Simulation summary

high-temperature hexagonal Al2BaO4, -1.5% uniaxial strain along [0001] by DFT-HSE06 → volume 14.8 Å³ per atom; vs measured: unstrained Al2BaO4 (P6322): volume 14.82 Å³/atom (diffraction)
delafossite CuAlO2 [R-3m], +3% biaxial strain in the (10-10) plane by r2SCAN-L → volume 10.4 Å³ per atom; vs measured: unstrained CuAlO2 (R-3m): volume 10.04 Å³/atom (diffraction)
ZrHf2S2Se2Te2 [C2/m, monoclinic] by HSE06+D3(BJ) → volume 24.8 Å³ per atom
Ag2CdI4 [I-42m, tetragonal] by vdW-DF3-opt2 → volume 36.4 Å³ per atom
Zn2CdS3 [I-4m2, tetragonal], +2.25% biaxial strain in the (001) plane by Stillinger-Weber (force field) → volume 21.8 Å³ per atom
TaTiWMo [F-43m] by DFT-r2SCAN → volume 16.3 Å³ per atom
ScGa2N3 [Immm] by DFT-r2SCAN → volume 10.2 Å³ per atom
rock-salt SnSb by vdW-DF2 → volume 33.8 Å³ per atom; vs measured: volume 28.79 Å³/atom (diffraction)
In2Co2Ge [P-3m1, trigonal] by rMS-RPBEl → volume 15.9 Å³ per atom
InTlRb2O4 [P2/m, monoclinic] by r2SCAN+D4 → volume 16.0 Å³ per atom
PdLi2O2 [Immm, orthorhombic] by DFT-PBEsol → volume 10.2 Å³ per atom; vs measured: volume 10.41 Å³/atom (diffraction)
ordered Mg0.875Zn0.125 [P-6m2, hexagonal] by BEEF-vdW → volume 21.7 Å³ per atom
GaIr3 [P4/mmm, tetragonal] by SevenNet-l3i5 (machine-learned potential) → volume 14.6 Å³ per atom
MgCaGe [P6_3/mmc, hexagonal] by DFT-HSE06 → volume 23.5 Å³ per atom
GaSc2YN4 [Pm, monoclinic] by DFT-PBEsol → volume 13.7 Å³ per atom
ordered CrS1.5Se0.5 [P3m1, trigonal] by DFT (LDA) → volume 16.0 Å³ per atom